DFT results

According to MACE-MPA-0 (machine-learned potential), In₄Al₃As₄P₃ in R3m (under an applied pressure of 6 GPa) has a volume per atom of 23.7 Å³ per atom.
According to rVV10+U, LaMnSbO₆ in P312 (-1% (0001) biaxial strain) has a volume per atom of 13.6 Å³ per atom.
According to DFT (PBEsol), Eu₆FeCoC₈ (europium iron cobalt carbide) in P1̄ (remark: doubtful) has a volume per atom of 15.4 Å³ per atom.
According to MACE-MPA-0 (machine-learned potential), the Ta-Nb-Ru-Co compound TaNbRuCo₃ in R3m (+2.4% (112̄0) biaxial strain) has a volume per atom of 13.8 Å³ per atom.
According to DFT (PBEsol), NiTi in P-3 (-1% uniaxial strain along [0001]) has a volume per atom of 13.1 Å³ per atom. Experiment gives unstrained NiTi (P-3) a volume of 13.66 Å³/atom (diffraction).
At the DFT (r2SCAN) level, Mo4VN4 in I4/m shows a volume per atom of 10.4 Å³ per atom.
At the DFT (PBEsol) level, C₁₂H₃₀I₄N₂ in C2/m (under an applied pressure of 3 GPa) (remark: doubtful: the cell isn't fully relaxed) shows a volume per atom of 9.2 Å³ per atom. In the lab, C12H30I4N2 (C2/m) at ambient pressure shows a volume of 11.72 Å³/atom (295 K, diffraction).
At the PET-OMAD-S (machine-learned potential) level, ordered Pb₂CdTe₀.₅S₀.₅Se₂ in C2 (+1.6% (100) biaxial strain) shows a volume per atom of 27.1 Å³ per atom.
At the rev-vdW-DF2 level, As₄S₃ in R3̄m (remark: doubtful: it relaxed to a cell whose proportions differ from the given one's by over 8%) shows a volume per atom of 20.9 Å³ per atom. As measured, As4S3 (Pnma) has a volume of 26.08 Å³/atom (diffraction).
According to AM05, PbHgZnSe₃ (lead mercury zinc selenide) in P3m1 has a volume per atom of 29.6 Å³ per atom.
At the hybrid DFT (HSE06) level, Ti₆Sc₂N (titanium scandium nitride) in P3̄m1 shows a volume per atom of 17.1 Å³ per atom.
At the DFT (r2SCAN) level, Co2Pt6Ni in Fmmm shows a volume per atom of 14.0 Å³ per atom.
According to TPSSh, YSc₄AlN₆ (yttrium scandium aluminum nitride) in P3m1 has a volume per atom of 11.4 Å³ per atom.
According to PBEsol+SOC, Na₂ThSb₂ (sodium thorium antimonide) in P3̄m1 has a volume per atom of 30.9 Å³ per atom.
At the OFR2 level, K₂AlF₆ (potassium aluminum fluoride) in P3̄m1 (under an applied pressure of 5 GPa) shows a volume per atom of 12.1 Å³ per atom.
At the DFT (LDA) level, the Hf-W-Zn compound Hf₅WZn₂ in I4/mmm (remark: doubtful: it relaxed to a cell whose proportions differ from the given one's by over 8%) shows a volume per atom of 17.9 Å³ per atom.
At the rVV10 level, C16H4F6P2Se2 in P-1 shows a volume per atom of 12.7 Å³ per atom.
At the rev-vdW-DF2 level, PdPtSe₂O₆ in P1̄ (-1% [001] uniaxial strain) shows a volume per atom of 15.2 Å³ per atom.
According to WC, Ba₂PbTiO₆ (barium lead titanium oxide) in Fm3̄m (+3% (001) biaxial strain) has a volume per atom of 14.6 Å³ per atom.
At the PET-OMAD-S (machine-learned potential) level, the Zr-Li compound Zr₄Li in C2/m shows a volume per atom of 20.6 Å³ per atom.
According to PET-OMat-S (machine-learned potential), YTi₂BiO₆ (yttrium titanium bismuth oxide) in I4mm has a volume per atom of 15.6 Å³ per atom.
According to r2SCAN+rVV10, Sn5Se6 in R-3m has a volume per atom of 26.6 Å³ per atom.
According to hybrid DFT (HSE06), Mg₅Zn₂Se₃Te₄ in R3m has a volume per atom of 29.1 Å³ per atom.
At the PET-OMat-S+D3(BJ) (machine-learned potential) level, Ga2S3 in I41md (-1% uniaxial strain along [001]) shows a volume per atom of 23.8 Å³ per atom. In experiments on unstrained Ga2S3 (Cc), the volume is 21.34 Å³/atom (294 K, diffraction).
At the rev-vdW-DF2 level, C₂HgN₂Se₂ in C2/m (under an applied pressure of 1 GPa) shows a volume per atom of 20.3 Å³ per atom.
According to PET-OMat-S (machine-learned potential), PbGe₃Te₄ in Cm has a volume per atom of 30.4 Å³ per atom.
According to DFT (r2SCAN), the Ti-W compound TiW₇ in P4/mmm has a volume per atom of 15.9 Å³ per atom.
At the DFT (r2SCAN) level, Mn₂Cr₃GaS₈ (manganese chromium gallium sulfide) in R3̄m (remark: not the ground state) shows a volume per atom of 18.7 Å³ per atom.
According to r2SCAN+rVV10, β-PbO has a volume per atom of 19.2 Å³ per atom. When it is measured, the volume is 19.08 Å³/atom (diffraction).
According to DFT (PBEsol), LuTaN₂ (lutetium tantalum nitride) in P6₃/mmc has a volume per atom of 11.4 Å³ per atom.
According to rev-vdW-DF2, In₄Al₂N₃Sb₃ in P3m1 has a volume per atom of 20.9 Å³ per atom.
According to DFT (r2SCAN), ordered MgAl₁.₅Ga₀.₅O₄ in R3̄m has a volume per atom of 9.7 Å³ per atom.